Computed values

According to CAM-B3LYP, Mg2Zn3Se2O3 (space group P1) has a calculated band gap Eg of 4.92 eV.
At the M06-2X level, S2Se3 (space group #9) shows a calculated band gap Eg of 4.63 eV.
At the PBEsol+SOC level, WFe2Ni (space group P4/mmm) (-0.8% biaxial strain in the (001) plane) shows a calculated band gap Eg of 0.00 eV.
At the DFT-PBEsol level, rhombohedral La2MnNiO6 (space group #148) shows a magnetization M of 0.50 μB/atom. As measured, La2MnNiO6 (P21/c) has a net moment of 0.495 μB/atom (roughly, at 5 K, from the saturation magnetisation, on a polycrystal).
At the r²SCAN+D3(BJ) level, BiInS3Sb2Te3 (space group #6) shows an average distance from the In site to its 6 nearest neighbors of 2.820 Å.
At the DFT-HSE06 level, ScPb2TaO6 (space group P4/mmm) (at 16 GPa) shows a calculated band gap Eg of 2.95 eV.
According to r²SCAN+rVV10, orthorhombic SeSn (space group #62) (shear strain of +4.5% between the [100] and [001] directions) has a me* of 0.22 m0.
According to DFT-PBEsol, MnO4Ti (space group #14) (ε_biax = -1% in the (001) plane) has a calculated smallest valence-to-conduction band gap at the same k-point of 0.709 eV.
According to evGW0@r²SCAN, BrHIY (space group #164) has a calculated band gap Eg of 5.06 eV.
At the DFT (LDA) level, HfNiO6Sr2 (space group #123) (P4/mmm site ordering, fraction of unlike pairs = 67%) shows a calculated band gap Eg of 0.00 eV.
At the DFT-HSE06 level, Cd8Pb (space group #139) shows a calculated band gap Eg of 0.00 eV.
At the DFT-HSE06 level, CuNbPd6 (space group #65) (Cmmm atomic arrangement) shows a DOS within ~0.4 eV of EF of 0.523 states/eV per atom.
At the TASK level, CTe2 (space group #136) shows a calculated band gap Eg of 1.84 eV.
According to PET-OMat-S (machine-learned potential), Al4As3Sb (space group #160) (uniaxial [0001] strain of -2%) has an energy difference ΔE with respect to the unstrained lattice of 3.680 meV/atom and a stress along the uniaxial loading direction (positive for tension) of -2.312 GPa.
At the DFT-PBEsol level, B2CrV (space group #8) shows a mean atomic volume of 8.5 Å3/atom.
At the r²SCAN+D3(BJ)-ATM level, C12H4I4O2S4 (space group #2) (at 1.5 GPa) shows a mean atomic volume of 15.6 Å3/atom. Experimentally, C12H4I4O2S4 (P-1) at ambient pressure has a volume of 17.76 Å³/atom (300 K, diffraction).